Simulation summary

With DFT (r2SCAN), we obtain for an O atom (bonded to 1 Ga and 2 Zn; 1.85 Å from the defect) at interstitial H (charge +1; as a hydroxyl; nearest metals Ga at 2.3 Å, Ga at 2.4 Å, Zn at 2.6 Å, Zn at 2.6 Å and Ga at 2.9 Å) in InGaZnO₄ (amorphous) (remark: such values missed their lab check; a learned potential made the glass) an oxygen-17 quadrupolar coupling C_Q of -4.75 MHz and a η_Q of 0.38.

With r2SCAN+rVV10, we obtain for RuO4 adsorbed on a full inhibitor layer of acetylacetone (enol) (bound by Hacac + NH2* → C5H7O2* + NH3; 3.4 per nm²) on a-Si₃N₄ slab terminated by NH₂ (4.3 nm⁻²) and NH (4.3 nm⁻²) (1.16 nm² of surface per supercell) (remark: one patch of a glass that a learned potential made; the slab has a lower form) a d_min(Ru_molecule–H_inhibitor) of 3.03 angstrom, a h(Ru) of the precursor above the uppermost heavy atom of the unperturbed layer of 1.0 angstrom and a sum of the Bader net atomic charges over the adsorbed molecule of -0.19 e.

With r2SCAN + Landauer transport, we obtain for cobalt at a Σ7 (321)[-111] symmetrical tilt grain boundary in face-centered cubic rhodium (substitutional at Rh site, 3.7 solute atoms/nm²) (remark: this method missed its lab check on pure metals' clean boundaries; what a magnetic solute adds depends strongly on the functional; may not be converged) a solute-induced increase in specific grain boundary resistance of -0.022 fΩ m², an areal resistance of 0.481 fΩ m², an average reflection probability R of 52.6 % and a Landauer conductance per unit cross-sectional area of 1.094 ×10¹⁵ S/m².

With LAK, we obtain for N_O in the TiN(001)/m-HfO₂(010)/TiN(001) stack with 7.5 excess O per nm² (at interface 1, 1.5 Å away from the last atomic plane of the electrode, bonded to 1×Hf and 1×Ti, 9.4×10¹³ cm⁻²) (remark: one site in one model; includes a wider rearrangement of the stack; not checked against measurements) a formation energy with E_F at the electrode Fermi level, relative to N₂ and O₂ molecules of 3.60 eV.

Calculations on an N atom (in C6H19AlHfN3O2; bonded to 2 C and Hf; one of 3 alike) of the adsorbed product of the step Al-O-H* + Hf(NMe2)4 → Al-O-Hf(NMe2)3* + HNMe2 (earlier: AlMe3 monomer binds at O-H and loses Me as CH4, then H2O replaces the grafted group's Me with OH, releasing CH4 (twice)) on silanol-terminated SiO₂ (α-cristobalite, (101) face) with 4.9 single ≡Si–OH sites per nm² (adsorbed at an areal density of 0.61/nm²) with PBEsol ΔSCF on r2SCAN+rVV10 geometries (remark: not checked against measurements; the product may have lower forms) yield a N 1s core-electron binding energy shift (ΔCEBE) relative to N coordinated by 2 C and one Hf in the free TDMAH molecule of 0.35 eV.

With DFT (r2SCAN), we obtain for MoPt2-type VNi₂ (c > b > a) a lattice parameter along the a axis of 2.502 angstrom, a unit cell dimension b of 3.533 angstrom and a unit-cell parameter c of 7.534 angstrom. In experiments on VNi2 (Immm), a = 2.559, b = 3.549, c = 7.641 Å (diffraction, on the paper's own axes).

With r2SCAN+rVV10, we obtain for the band of the rock of SiH2 bonded to C and Ge (mixed with the rock of CH3 bonded to Si; one mode per cell) at the reacting site after the step SiH3CH3(g) → SiH2CH3* + H* (at neighbouring atoms of two dimers in one row (bare Si and bare Ge)) on bare silicon (001) surface with a 2×1 reconstruction (computational cell 2.4 nm² in area) (remark: the product may have lower forms) a harm. freq. of 449 cm^-1 and a harmonic band position after H → D exchange of 338 cm^-1.

With transition-state theory on r2SCAN+rVV10, we obtain for the reaction MoOCl4 → MoOCl3* + Cl* at a full inhibitor layer of 3-hexyne (bound by hexyne → C6H9* + ½ H2; 3.3 per nm²), less one molecule per cell, on Mo(110) (clean surface) (at a gas pressure of 10 Pa, in a 1.54 nm² simulation cell) (remark: not checked against measurements; an upper limit; with estimated vibrations) a log10 of the reaction probability per impingement at T = 400 °C of 0.0.

Calculations on an isolated pair of neutral Sc and Xe atoms (lowest electronic state found, classical scattering by the repulsive part of the potential, by centre-of-mass energy) with scalar-relativistic LDA (remark: not checked against measurements) yield an elastic momentum-transfer cross section Q_m at 100 eV of 5.04 Å², an elastic momentum-transfer cross section Q_m at 300 eV of 2.97 Å², an elastic momentum-transfer cross section Q_m at 1000 eV of 1.48 Å² and an elastic momentum-transfer cross section Q_m at 3000 eV of 0.746 Å².

Calculations on near-interface oxygen vacancy in a-SiO₂/a-InGaZnO₄, structural model 2 (at a depth of 0.5 Å in amorphous SiO₂ from interface 2) with DFT (r2SCAN) (remark: one site in one model; one charge is only metastable; includes a wider rearrangement of the stack; the same calculation in HSE06 missed its lab check) yield a +2/+1 CTL referenced to the VBM of amorphous InGaZnO₄ of 2.24 eV and a +2/0 CTL referenced to the VBM of amorphous InGaZnO₄ of 1.76 eV.

With transition-state theory on HSE06-D3(BJ)//r2SCAN+rVV10, we obtain for the reaction Si2Cl6(g) + H* → SiCl3* + SiHCl3(g) (exchange with a surface group; the two bonds swap partners) at a surface Ge atom next to Si on Si(001)-(2×1):H (simulation box cross-sectional area: 2.36 nm2) (remark: not checked against measurements; a lower path may exist) a log10 of the reaction rate per free site (s⁻¹) from the gas phase at 1 Torr and 400 °C of -12.1, a log10 of the reaction rate per free site (s⁻¹) from the gas phase at 1 Torr and 600 °C of -9.0, a log10 of the reaction rate per free site (s⁻¹) from the gas phase at 1 Torr and 800 °C of -7.0, a log10 of the reaction rate per free site (s⁻¹) from the gas phase at 1 Torr and 1000 °C of -5.6, a log10(k/s⁻¹) from the adsorbed state at 400 °C of -4.3 and a log10(k/s⁻¹) from the adsorbed state at 600 °C of -0.3.

Calculations on MoCl5 adsorbed on a full inhibitor layer of aniline (bound by aniline + OH* → C6H6N* + H2O; 4.2 per nm²), less one molecule per cell, on Cu₂O(100) with a bridging OH density of 5.6 nm⁻², as a model of the native oxide on Cu (at a gas pressure of 10 Pa, in a 1.43 nm² simulation cell) with transition-state theory on rev-vdW-DF2//r2SCAN+rVV10 (remark: not checked against measurements; the adsorbed precursor is ionized, so this holds only at about one per cell; with estimated vibrations) yield a common logarithm of the fraction of sites occupied by the intact molecule at equilibrium at 400 °C, disregarding reactions of -2.7.